Calculated properties

| Compound | Symmetry | Case | Theory | Remark | Result | expt. |
|---|---|---|---|---|---|---|
| Pt1 Se1 Te1 | P3m1, no. 156 | neutral Se vacancy defect (v$_\text{Se}$), 27 atoms/cell | DFT-PBEsol | doubtful: it relaxed to a cell whose proportions differ from the given one's by over 8% | DOS near E$_{F}$ (about ±0.4 eV) 0.361 states/eV per atom | - |
| wurtzite ZnTe | P63mc | - | PET-MAD-S 1.6 (machine-learned potential) | - | volume 28.5 Å^3/atom | volume = 27.59 Å³/atom (diffraction) |
| beta-lead monoxide | Pbcm, no. 57 | - | PBE+D3(BJ) | - | harmonic mean of the directional hole effective masses 2.204 m_e | - |
| Al1 As3 Ga1 In1 | P3m1, no. 156 | (11$\bar{2}$0)-oriented surface, d$_{slab}$ = 4.1 Å | PBE+D3(BJ) | - | theoretical min. direct gap 1.826 eV | - |
| ordered Mg$_{0.25}$Zn$_{0.75}$O | P3m1, no. 156 | N incorporated on the O sublattice (N$_\text{O}$) (site 4 of 4), substitution level 1/16 | DFT-PBEsol | - | cell parameter a 3.239 Å; c 10.43 Å; avg. dopant–NN distance (4 neighbors) 1.932 Å; relative change in mean atomic volume -0.181 % | - |
| C2 Ca1 Cd1 O6 | R$\bar{3}$, no. 148 | - | PBEsol+D3 | - | conduction-band effective mass 0.87 m_e | - |
| In4AlGa3N8 | Pm | - | SevenNet-0 (machine-learned potential) | - | volume 13.7 Å^3/atom | - |
| Si2 Ta1 Ti1 | P$\bar{6}$m2, no. 187 | Mo incorporated on the Ta sublattice (Mo$_\text{Ta}$), substitution level 1/9 | DFT (r2SCAN) | doubtful | energy of substitution 0.16 eV | - |